PBEsol+DMFT at 600 K gives Mn<sub>2</sub>Cu<sub>3</sub>Sr<sub>4</sub>O<sub>4</sub>Se<sub>4</sub> [Ibam, orthorhombic] a sensitivity of the electrical resistivity to a factor-of-ten decrease in the assumed scattering rate of 29 % and a κ<sub>el</sub> (DMFT, PM phase, T = 600 K) of 1.0 W m⁻¹ K⁻¹.
phonons at Γ and the response to a field (r²SCAN+rVV10) predicts that CdAlSbSe [I212121] (temperature: 600, bands: hse06, carriers: holes, doping: 19) has a static permittivity entered in the AMSET transport calculation of 12.1 and a polar phonon effective energy ħω_eff of 20 meV.
hybrid DFT (HSE06) predicts that Al<sub>2</sub>SiS [I-42d, tetragonal] has a theoretical E<sub>g</sub> (direct) of 2.14 eV.
When CaO (Fm-3m) is measured, the band gap is 7.0 eV. r²SCAN+rVV10 gives CaO [Pm-3m] a theoretical energy band gap of 3.26 eV.
In the lab, BaS (Fm-3m) shows a density of 4.25 g/cm³ (given as specific gravity). DFT (r2SCAN) predicts that BaS [Pm-3m] has a theoretical density of 4.91 g/cc and a decomposition energy (negative if stable) of 199 meV atom⁻¹.
phonons at Γ and the response to a field (r²SCAN+rVV10) predicts that Sr2SiS4 [P21] (temperature: 600, bands: hse06, carriers: holes, doping: 19) has a polar phonon effective energy ħω_eff of 23 meV.
hybrid DFT (HSE06) gives HgAg<sub>2</sub>GeSeS<sub>3</sub> [Pc, monoclinic] a theoretical energy band gap of 1.41 eV.
r²SCAN+rVV10 gives cubic antiperovskite Ca<sub>3</sub>SbN a formation energy per atom of -1.33 eV/atom.
r²SCAN+rVV10 gives InZnAsS [R3m, rhombohedral] a κ<sub>lat</sub> along the a axis at 300 K from the phonon Boltzmann equation in r2SCAN of 8.49 W m⁻¹ K⁻¹, a r2SCAN lattice thermal conductivity κ<sub>L</sub> in the b direction at 300 K from the phonon Boltzmann equation of 8.49 W m⁻¹ K⁻¹, a r2SCAN BTE lattice thermal conductivity along c at 300 K of 8.72 W m⁻¹ K⁻¹, a phonon MFP at 50% of cumulative κ<sub>L</sub> at 300 K from the Boltzmann transport equation with r2SCAN of 104.2 nm, a mean κ<sub>lat</sub> at 300 K with no phonon–isotope scattering (r2SCAN phonon BTE) of 8.62 W m⁻¹ K⁻¹ and a proportion of heat-carrying phonon scattering due to four-phonon interactions in an r2SCAN BTE calculation at 300 K of 18.9 %.
isotropic Eliashberg theory in r²SCAN predicts that CaIr4Si3 [P4/mmm] has a superconducting transition temperature from isotropic Eliashberg theory of 0.0 K.
r²SCAN+rVV10 gives Al<sub>4</sub>InSb<sub>5</sub> [Imm2, orthorhombic] an elastic shear modulus of 30 GPa and a Young's modulus E of 76 GPa.
DFT (r2SCAN) predicts that Bi2O2(SO4) [C2/c] has a formation energy per atom of -1.48 eV/atom.